Simulation summary

revPBE run on NiAg (space group R-3m) (remark: doubtful: it includes the strain energy of another functional's geometry) finished: ΔE (vs. Cmmm phase) = -45.07 meV/atom
SevenNet-l3i5 (machine-learned potential) run on Sr2PtSO6 (space group C2/m) finished: shear modulus (VRH average) = 32.47 GPa, isotropic Young's modulus in the Voigt–Reuss–Hill (VRH) scheme = 84.84 GPa, Poisson's ratio (Hill) = 0.306, polycrystalline longitudinal elastic wave velocity vl = 4.511 km s⁻¹, shear sound speed (polycrystalline) = 2.384 km s⁻¹, Debye temperature ΘD from the average sound velocity = 325.5 K
PBE run on Mn2Fe3Pt4Ni3 (space group Amm2), -3% uniaxial strain along [001] finished: lattice parameter a = 3.772 Å, cell parameter along the b axis = 16.13 Å, lattice parameter c = 5.210 Å, density ρ = 12.93 g/cc, average nearest-neighbor distance ⟨dNN⟩ = 2.597 Å, distance from platinum to the closest atom in its first coordination shell = 2.601 Å
PET-OMat-S (machine-learned potential) run on LaGdH6 (space group R-3m) finished: frequency of the lowest Γ-point optical mode (negative values denote imaginary frequencies) = 51.80 1/cm
PET-OMat-S (machine-learned potential) run on WMoSi4 (space group P2) finished: B0 = 205 GPa
PBE+D3(BJ) run on HfPtS4 (space group P2/m) finished: mean atomic volume = 20 Å³ per atom
PBEsol run on PdMnTe2Se2 (space group P2/m) finished: density ρ = 7.282 g/cc, average nearest-neighbor distance ⟨dNN⟩ = 2.514 Å, lattice parameter a = 5.426 Å, cell parameter along the b axis = 3.609 Å, lattice parameter c = 6.691 Å, angle β between the conventional lattice vectors a and c = 90.73 deg
optB88-vdW run on W2MoGe3Si3 (space group I4mm) finished: near-Fermi-level density of states (DOS, window half-width ≈ 0.2 eV) = 0.177 states/eV per atom
PBE+D3 run on CdZn3S3Se (space group R3m), +1% biaxial strain in the (0001) plane finished: calculated band gap Eg = 1.4 eV
bond-order (force field) run on zincblende cadmium(II) telluride (space group F-43m), uniaxial strain ∥ [110]: -2.4% finished: mean atomic volume = 34 Å³ per atom; vs expt.: unstrained CdTe (F-43m): volume = 34.01 Å³/atom (diffraction)
RPBE run on C14 TaCo2 (space group P6_3/mmc), spin-polarized, FM (remark: doubtful: it includes the strain energy of another functional's geometry) finished: formation energy from the elements = -0.2 eV per atom
PBE0@PBE run on WMoTe4, ultrathin sheet finished: VBM depth below vacuum = 5.3 eV
MACE-MPA-0 (machine-learned potential) run on Fe2CoNiB4 (space group Pm), applied [001]–[010] shear of +5.4% finished: E(ε) − E(0) = 13.20 meV/atom, τ = 9.993 GPa
PBE+D3(BJ) run on CuAlCl2Br2 (space group Cm), +2% uniaxial strain along [010] finished: longest Cl–neighbour distance in the first coordination sphere = 2.391 Å, average Poisson strain = -0.510 %
PBE+D3(BJ) run on MgCdZn2Te4 (space group P-4m2) finished: mean atomic volume = 31 Å³ per atom
PBE run on Sr2HfSnO6 (space group P4/mmm) finished: mean atomic volume = 14 Å³ per atom
HSE06@PBE run on Na2SnSe3 (space group P-1) finished: calculated band gap Eg = 2.0 eV
GFN1-xTB (tight binding) run on In5PAs4 (space group I-4) finished: frequency of the lowest Γ-point optical mode (negative values denote imaginary frequencies) = 39.95 1/cm
HSE06 run on barium metatitanate (BaTiO3) (space group Amm2), uniaxial strain ∥ [100]: +3% finished: calculated band gap Eg = 3.6 eV; vs expt.: BaTiO3 (perovskite): band gap = 3.2 eV (approximate, undoped)
WC run on Mn3Co3Sn2 (space group P-4m2), -2.4% isotropic strain within the (001) plane finished: near-Fermi-level density of states (DOS, window half-width ≈ 0.2 eV) = 1.222 states/eV per atom, spin polarization near the Fermi level = -31.93 %, largest local spin magnetic moment μ_spin = 2.873 Bohr magnetons
PET-MAD-S 1.6 (machine-learned potential) run on Ga4AlP4As (space group R3m) finished: mean atomic volume = 21 Å³ per atom
PBEsol run on CoPdGe2 (space group P2_1) finished: average distance from the Co site to its 13 nearest neighbors = 2.734 Å
CHGNet 0.3.0 (machine-learned potential) run on YSc2N3 (space group P-3m1), -1% biaxial strain in the (10-10) plane finished: E(ε) − E(0) = 2.157 meV/atom, average of the two in-plane principal stresses (tension taken as positive) = -2.881 GPa
MACE-MPA-0+D3(BJ) (machine-learned potential) run on Ga6SbAs5 (space group P3m1) finished: B0 = 70 GPa